Benchmark for C8H12Br2Se (C2/c)

Volume
- experiment: 10.73 Å³/atom (100 K, diffraction)
- calculated, r²SCAN+rVV10: 10.43 Å³/atom